Formula, Symmetry, Case, Method, Remark, Result, lab value
tetragonal NpSi3, No. 123, +2.4% biaxial strain in the (001) plane, WC, -, net moment 0.00 μB per atom, -
monoclinic HfSn3O8, No. 3, at 12 GPa, PET-OMat-S (machine-learned potential), -, volume 11.6 Å³ per atom, -
tetragonal Ca4SnTe5, No. 139, -, HSE06, -, calculated band gap 0.99 eV, -
antiperovskite Sc3InN, -, at 3 GPa, r2SCAN, -, lattice constant a 4.426 Å; density 5.050 g/cm³; mean distance to the nearest neighbour 2.396 Å; shortest distance from Sc to its first shell of neighbours 2.213 Å; longest distance from Sc to its first shell of neighbours 2.213 Å; change in volume -2.490 %, Sc3InN (Pm-3m) at ambient pressure: a = 4.448 Å (diffraction)
Sr3GeO, Pnma, -0.75% biaxial strain in the (001) plane, r2SCAN, -, lattice constant a 7.112 Å; lattice constant b 10.05 Å; lattice constant c 7.175 Å; density 4.553 g/cm³; mean distance to the nearest neighbour 2.679 Å; shortest distance from O to its first shell of neighbours 2.550 Å, "Sr3GeO (Pnma): a = 7.133, b = 10.097, c = 7.145 Å (diffraction, on the paper's own axes)"
cubic Li6PO5I, No. 216, -, PBEsol, -, calculated smallest direct gap 5.306 eV, -
tetragonal Sr2OSe, No. 129, -, BEEF-vdW, -, calculated band gap 2.61 eV, -
tetragonal MoWSi4, No. 129, -, vdW-DF-cx, doubtful: it includes the strain energy of another functional's geometry, energy of formation -0.46 eV per atom, -
orthorhombic Nb11Cr, No. 65, -, PET-OMat-S (machine-learned potential), -, lowest optical phonon at the zone centre (negative if imaginary) 100.3 cm⁻¹, -
orthorhombic CdHg3S2TeSe, No. 44, Imm2 order with 100% unlike pairs, WC, doubtful: it includes the strain energy of another functional's geometry, energy relative to the Amm2 order -5.077 meV/atom, -
monoclinic Fe2Pt2MnNi2, No. 12, -, PBEsol, -, density 12.88 g/cm³; mean distance to the nearest neighbour 2.564 Å; lattice constant a 8.301 Å; lattice constant b 3.623 Å; lattice constant c 5.836 Å; β of the conventional cell 97.79 °, -
SnGe3Pb6, I-4m2, +1.5% biaxial strain in the (001) plane, BLYP, -, density of states within about 0.2 eV of the Fermi level 0.239 states/eV per atom, -
Mn4CoPtNi4, P4/m, +2% biaxial strain in the (001) plane, CHGNet 0.3.0 (machine-learned potential), not the ground state, "energy relative to the unstrained cell 0.532 meV/atom; mean in-plane stress, positive in tension 0.108 GPa", -
trigonal Ca2MnS3, No. 164, on the lattice of Ca2MgS3, r2SCAN, -, elastic constant C33 119.8 GPa; elastic constant C44 42.45 GPa; largest spin moment on one atom 4.381 μB; Poisson's ratio (Hill average) 0.257; longitudinal speed of sound in a polycrystal 6.345 km/s; transverse speed of sound in a polycrystal 3.631 km/s, -
rhombohedral YTlB2O6, No. 148, -, HSE06, -, calculated band gap 4.04 eV, -
trigonal Sb3Ga3N5As, No. 156, +1% biaxial strain in the (0001) plane, rev-vdW-DF2, -, "density of states within about 0.4 eV of the Fermi level 0.258 states/eV per atom; energy relative to the unstrained cell 2.216 meV/atom; mean in-plane stress, positive in tension 2.069 GPa", -